AlH2P3O10·2H2O (P2/c): theory against experiment

### Volume
| source | value | notes |
|---|---|---|
| r2SCAN+rVV10 | 9.9 Å³/atom | calculated |
| experiment | 10.31 Å³/atom | 296 K, diffraction |